## L12 scandium trialuminide, NM calculation
r2SCAN results
E_f: -0.48 eV per atom
experimental value: ScAl3 (L12 ordered cubic, Pm-3m): formation enthalpy -174 kJ/mol (300 K)